W<sub>3</sub>Ni<sub>2</sub> [Immm], lattice fixed to that of Fe<sub>3</sub>Ni<sub>2</sub> by WC → computed E<sub>g</sub> 0.00 eV
KLaHf2O6 [P4/mmm] by SevenNet-l3i5 (machine-learned potential) → lowest Γ-point phonon frequency excluding acoustic modes (imaginary reported as negative) -79.08 cm-1
Cs2PdI2F4 [#12], -1% uniaxial strain along [010] by DFT (PBEsol) → harmonic mean of the directional hole effective masses 0.260 m₀
AlB2-type HfB<sub>2</sub> by r2SCAN meta-GGA (remark: without LO-TO splitting) → top zone-centre optical mode 820 cm-1
PbGeSi<sub>14</sub> [P-42m] by PET-MAD-S 1.6 (machine-learned potential) → bulk modulus B 80 GPa
Nd<sub>6</sub>Mn<sub>4</sub>Pt<sub>12</sub>Pd [I4/mmm] by DFT (PBE) → E<sub>form</sub> -0.81 eV per atom
In<sub>2</sub>SbCl [Pmn2<sub>1</sub>], -1% axial strain in the [010] direction by PET-OMat-S (machine-learned potential) (remark: without LO-TO splitting) → top zone-centre optical mode 201 cm-1
HfZrSe<sub>4</sub> [P2<sub>1</sub>/m], -2% axial strain in the [100] direction by DFT (PBEsol) → electron band mass 0.35 m₀
cubic BaTiO<sub>3</sub>, +2.4% biaxial (111) strain at constant perpendicular cell length by PET-OMat-S (machine-learned potential) → total energy per atom referenced to zero strain 17.74 meV atom⁻¹, direction-averaged in-plane stress σ<sub>ip</sub> (positive for tension) 8.547 GPa
InAlAsSb [Pmm2], +3% (100) biaxial strain by PET-OMAD-S (machine-learned potential) → average volume per atom 29.4 Å^3/atom
Co<sub>3</sub>Cu<sub>3</sub>Sn<sub>2</sub> [R-3m] by optB88-vdW → net spin moment 0.43 Bohr magnetons per atom
Ga3AlO6 [Cm], +1.5% uniaxial strain along [001] by DFT (PBE) → length of lattice vector a 12.29 Å, b-axis lattice constant 3.058 Å, unit-cell edge length c 5.913 Å, density ρ 5.118 g/cc, mean NN distance 1.857 Å, shortest Ga–X distance (X in the first shell) 1.845 Å
K<sub>3</sub>NbO<sub>8</sub> [I-42m], +1% (110) biaxial strain by DFT (PBEsol) → total energy per atom referenced to zero strain 0.139 meV atom⁻¹, direction-averaged in-plane stress σ<sub>ip</sub> (positive for tension) 0.395 GPa
Ce<sub>3</sub>ZrO<sub>8</sub> [C2/m], -1.5% (100) biaxial strain by DFT (PBEsol) → length of lattice vector a 12.63 Å, b-axis lattice constant 3.716 Å, unit-cell edge length c 6.414 Å, density ρ 7.156 g/cc, mean NN distance 2.249 Å, shortest O–X distance (X in the first shell) 2.181 Å
Zr<sub>2</sub>Sn<sub>2</sub>TeS<sub>3</sub>Se<sub>4</sub>, 2D sheet by DFT (PBEsol) (remark: doubtful) → E<sub>vac</sub> − E<sub>CBM</sub> 5.74 eV
TaCoAl<sub>4</sub> [R-3m] by DFT (PBE) → D(E) averaged from about 0.2 eV below to about 0.2 eV above E<sub>F</sub> 0.655 states/eV per atom
beta-TiBr<sub>3</sub>, +3.6% (0001) biaxial strain by DFT (PBE) → net spin moment 0.06 Bohr magnetons per atom
LuMo2Fe10 [Immm] by DFT (PBE) → E<sub>form</sub> -0.02 eV per atom
3R-CaSi<sub>2</sub> [R-3m], +2.4% biaxial (0001) strain at constant perpendicular cell length by DFT (PBEsol) → mean NN distance 2.662 Å, shortest Si–X distance (X in the first shell) 2.448 Å, longest Si–neighbour distance in the first coordination sphere 2.448 Å
AlBN2 [Cm], +0.5% biaxial strain in the (001) plane by DFT (PBE) (remark: without LO-TO splitting) → top zone-centre optical mode 1115 cm-1
InGaP<sub>2</sub> [P3m1], -1.2% (0001) biaxial strain by r2SCAN meta-GGA → total energy per atom referenced to zero strain 3.623 meV atom⁻¹, direction-averaged in-plane stress σ<sub>ip</sub> (positive for tension) -2.082 GPa
Na<sub>3</sub>AsS<sub>4</sub> [I-43m] by DFT (PBEsol) → average volume per atom 21.3 Å^3/atom
SnPbSSe, 2D sheet by DFT-LDA → harmonic mean of the directional hole effective masses 0.187 m₀
TaHfC<sub>2</sub> [P4/mmm], at 5 GPa by PET-OMat-S (machine-learned potential) → average volume per atom 11.6 Å^3/atom
TiNbSi<sub>4</sub> [F222], +1.5% axial strain in the [001] direction by r2SCAN meta-GGA → computed E<sub>g</sub> 0.00 eV
Co<sub>4</sub>GaGe<sub>3</sub> [R3] by optB88-vdW (remark: doubtful: it includes the strain energy of another functional's geometry) → E<sub>form</sub> -0.18 eV per atom
MgZnO<sub>2</sub> [R-3m] by DFT (PBEsol) → computed minimum direct band gap 2.880 eV; vs experimental value: MgZnO2 (alloy, P63mc): band gap 4.5 eV (film)
GeSi<sub>2</sub>C<sub>2</sub>Sn [P3m1] by DFT (PBEsol) → average volume per atom 15.5 Å^3/atom
Ga<sub>2</sub>GeSiO<sub>7</sub> [Cm] by PBE0@PBE → computed E<sub>g</sub> 5.37 eV
rock-salt TaC [Fm-3m], -2% (001) biaxial strain by PET-OMat-S (machine-learned potential) → average volume per atom 10.9 Å^3/atom; vs experimental value: unstrained TaC (Fm-3m): volume 11.04 Å³/atom (diffraction)
chalcopyrite CuGaSe2 [I-42d] by PBEsol+D3(BJ) → computed minimum direct band gap 0.146 eV; vs experimental value: band gap 1.68 eV (chalcopyrite)
NiAl [P4/mmm], lattice fixed to that of TiAl by DFT (PBE) → elastic modulus C<sub>13</sub> -0.20 GPa, elastic modulus C<sub>33</sub> 46.64 GPa, elastic modulus C<sub>44</sub> 13.43 GPa, largest local magnetic moment (spin contribution) 0.000 μ_B, polycrystalline Poisson's ratio ν (Hill average) 0.190, longitudinal sound velocity v<sub>l</sub> (polycrystalline) 3.621 km s⁻¹; vs experimental value: unstrained NiAl (Pm-3m): Poisson's ratio 0.313 (298 K)